Simulation summary

Crystal	Symmetry	Case	measured	Functional	Remark	Result
CaFeAs2O6	R3	-	-	DFT (PBEsol)	-	total magnetic moment per atom 0.40 μ_B/atom
HfTi2Se6	No. 12	-	-	WC	-	DOS near E_F (about ±0.2 eV) 0.143 states/eV per atom
Co4In3Sn2Sb	P3m1	-	-	PBEsol+DMFT	-	highest long-lived on-site d-electron moment in the paramagnetic (PM) phase 0.338 μ_B; largest instantaneous d-electron local moment 1.418 μ_B; m*/m_band 1.534
B5PBi2Sb2	No. 119	-	-	N12	doubtful: it includes the strain energy of another functional's geometry	formation energy 0.48 eV atom⁻¹
FeRuPt4Ni4	No. 99	-0.75% biaxial strain parallel to (110)	-	PBEsol+DMFT	-	highest long-lived on-site d-electron moment in the paramagnetic (PM) phase 2.468 μ_B; largest instantaneous d-electron local moment 2.716 μ_B
Sr2ZnF6	No. 139	-	-	sX-LDA	-	calculated band-gap energy 7.45 eV
W2Ru	No. 164	-	-	MACE-MPA-0 (machine-learned potential)	-	compression modulus 294 GPa
ordered Hf0.5Ti0.5Se2	No. 15	-	-	HSE06+D3(BJ)	doubtful: it includes the strain energy of another functional's geometry	formation energy -1.38 eV atom⁻¹
MgCd2ZnSe4	No. 111	-	-	AM05	-	Hill-averaged shear modulus G_H 16.12 GPa; polycrystalline Young's modulus (Hill) 43.84 GPa; second-order elastic constant C11 64.78 GPa; second-order elastic constant C12 45.98 GPa; second-order elastic constant C13 45.97 GPa
C3H5N9	P-1	+2% biaxial strain in the (001) plane, other dimensions held	-	HISS	-	calculated band-gap energy 5.27 eV
In6S7	No. 11	-	band gap 0.64 eV (single crystal, electrical conductivity and Hall coefficient against temperature)	M08-SO	doubtful: the step to a band edge, which was taken from another method's bands, may not hold here	calculated direct band gap 2.697 eV
MgAl2Nb6C3	Cm	Cm order with 67% unlike pairs	-	r2SCAN+D3(BJ)	-	V/N 14.7 A^3/atom